DFT results

Ra₂CrNbO₆ (Fm3̄m) / r2SCAN+U / mean atomic volume 14 Å^3/atom
Ca₂Ir₄Ga₃Sn (P4̄m2) / DFT (r2SCAN) / mean atomic volume 19 Å^3/atom
K₃Sr₂TcO₆ (C2/m) / DFT (r2SCAN) / mean atomic volume 16 Å^3/atom
Zr₂ZnAs (P2₁/m) / DFT (r2SCAN) / mean atomic volume 19 Å^3/atom
BaLa₂Co (C2/m) / DFT (r2SCAN) / mean atomic volume 37 Å^3/atom
LaInSnGe (Pmmm) / DFT (r2SCAN) / mean atomic volume 25 Å^3/atom
PtGaTe₄ (C2/m) / r2SCAN+rVV10 / mean atomic volume 26 Å^3/atom
Sm2MgGe2 (P4/mbm) / DFT (r2SCAN) / mean atomic volume 24 Å^3/atom
RhPdGe₂ (Pmn2₁) / DFT (r2SCAN) / mean atomic volume 16 Å^3/atom
KCuZrF₇ (Cmcm) / DFT (r2SCAN) / mean atomic volume 13 Å^3/atom [observed: volume 13.39 Å³/atom (diffraction)]
SrLaGaO4 (Cmcm) / DFT (r2SCAN) / mean atomic volume 13 Å^3/atom
Pd₈Cu₂Au₃ (P2/m) / DFT (r2SCAN) / mean atomic volume 15 Å^3/atom
LiPdRhF₆ (P3̄1c) / DFT (r2SCAN) / mean atomic volume 12 Å^3/atom
CsAtO₃ (R3m) / DFT (r2SCAN) / mean atomic volume 20 Å^3/atom
LaSc₆Zr₂ (P6̄m2) / DFT (r2SCAN) / mean atomic volume 26 Å^3/atom
NaPr₃Ge₄O₁₃ (P1̄) / DFT (r2SCAN) / mean atomic volume 13 Å^3/atom
Sr₂PtAgZn₆ (C2/m) / DFT (r2SCAN) / mean atomic volume 21 Å^3/atom
Rh3Ga16 (Ccce) / DFT (r2SCAN) / mean atomic volume 17 Å^3/atom
Rb(NH₃)₂Se (C2/c) / r2SCAN+rVV10 / mean atomic volume 13 Å^3/atom
CdPtSbO₆ (P3̄1c) / DFT (r2SCAN) / mean atomic volume 13 Å^3/atom
NaBa₂NpO₆ (Fm3̄m) / DFT (r2SCAN) / mean atomic volume 16 Å^3/atom
CsRbAuF6 (Cm) / DFT (r2SCAN) / mean atomic volume 18 Å^3/atom
Cs₂NaMoBr₆ (Fm3̄m) / r2SCAN+U+rVV10 / mean atomic volume 33 Å^3/atom
C₈H₁₂CuN₆O₆S₂ (P2₁/c) / r2SCAN+rVV10 / mean atomic volume 10 Å^3/atom